{"compound": "ZrPt2S2Se4", "space_group": "P3m1", "system": "+3% shear strain between [11-20] and [1-100]", "method": "HISS", "remark": "doubtful", "calculated energy band gap [eV]": 0.26}
{"compound": "BaAuCdGe2", "space_group": "I-4m2, tetragonal", "method": "LAK", "calculated energy band gap [eV]": 0.00}
{"compound": "GeS2", "space_group": "P3121", "method": "DFT-r2SCAN", "calculated energy band gap [eV]": 2.30, "measured": "GeS2 (amorphous): optical gap = 3.07 eV"}
{"compound": "LiYCl4", "space_group": "C2/m, monoclinic", "system": "+2% uniaxial strain along [010]", "method": "HSE06+D3", "calculated energy band gap [eV]": 5.24}
{"compound": "AcAgOTe", "space_group": "P4/nmm, tetragonal", "method": "CAM-B3LYP", "calculated energy band gap [eV]": 4.68}
{"compound": "Pb2Se3S", "space_group": "Pm", "method": "DFT-HSE06", "calculated energy band gap [eV]": 1.20}
{"compound": "rock-salt YN", "space_group": "Fm-3m", "method": "QSGW", "calculated energy band gap [eV]": 1.38, "measured": "band gap = 1.5 eV"}
{"compound": "Ag3NbS2TeSe", "space_group": "Cm, monoclinic", "method": "HISS", "calculated energy band gap [eV]": 2.32}
{"compound": "NbMo4", "space_group": "R-3m, rhombohedral", "method": "DFT-HSE06", "calculated energy band gap [eV]": 0.00}
{"compound": "AlB2-type ZrB2", "system": "+1.5% shear strain between [0001] and [1-100]", "method": "HISS", "calculated energy band gap [eV]": 0.00}
{"compound": "WMo2Mn", "space_group": "F-43m, cubic", "method": "DFT-PBEsol", "calculated energy band gap [eV]": 0.00}
{"compound": "Na2CdSTe", "space_group": "P3m1, trigonal", "system": "+3.38% shear strain between [1-100] and [0001]", "method": "DD-r²SCANH", "calculated energy band gap [eV]": 2.81}
{"compound": "CoAsTe", "space_group": "Pmn2_1, orthorhombic", "method": "HISS", "remark": "doubtful", "calculated energy band gap [eV]": 0.21}
{"compound": "hexagonal Pd2Ge", "system": "-3% biaxial strain in the (0001) plane", "method": "DFT-HSE06", "calculated energy band gap [eV]": 0.00}
{"compound": "Ba2SrNBi", "space_group": "P4/mmm, tetragonal", "method": "HISS+SOC", "calculated energy band gap [eV]": 0.18}
{"compound": "Ti2Co", "space_group": "I4/mmm", "system": "at 2 GPa", "method": "PBEsol+DMFT", "calculated energy band gap [eV]": 0.00, "measured": "Ti2Co (Fd-3m) at ambient pressure: band gap = 0 eV (a metal, no gap)"}